1. β-GaN, +3% biaxial strain in the (001) plane, other dimensions held: PBEsol (remark: without LO-TO splitting) highest-frequency Γ mode without LO–TO splitting 492 1/cm [observed: unstrained GaN (F-43m): highest zone-centre phonon 552 cm⁻¹]
2. ZnHgCdS$_3$ in P3m1, no. 156, -2.4% biaxial strain in the (0001) plane: SevenNet-0 (machine-learned potential) (remark: without LO-TO splitting) highest-frequency Γ mode without LO–TO splitting 307 1/cm
3. In2GaAlO6 in P-6m2, at 6 GPa: SevenNet-l3i5 (machine-learned potential) (remark: without LO-TO splitting) highest-frequency Γ mode without LO–TO splitting 705 1/cm
4. wurtzite ZnO: PBE (remark: without LO-TO splitting) highest-frequency Γ mode without LO–TO splitting 511 1/cm [observed: highest zone-centre phonon 552 cm⁻¹ (the silent B1 mode, at 10 K, by inelastic neutron scattering, on a single crystal)]
5. zinc-blende HgSe in F-43m: LDA (remark: without LO-TO splitting) highest-frequency Γ mode without LO–TO splitting 137 1/cm [observed: highest zone-centre phonon 132 cm⁻¹ (far-infrared reflectivity)]
6. RuMo in P4/mmm, no. 123: PBE (remark: without LO-TO splitting) highest-frequency Γ mode without LO–TO splitting 206 1/cm
7. antiperovskite Sr3SnO in Pm-3m, -3% uniaxial strain along [110]: PET-MAD-S 1.6 (machine-learned potential) (remark: without LO-TO splitting) highest-frequency Γ mode without LO–TO splitting 279 1/cm
8. NbTaZrN$_3$ in Amm2, no. 38: PET-OMat-S (machine-learned potential) (remark: without LO-TO splitting) highest-frequency Γ mode without LO–TO splitting 642 1/cm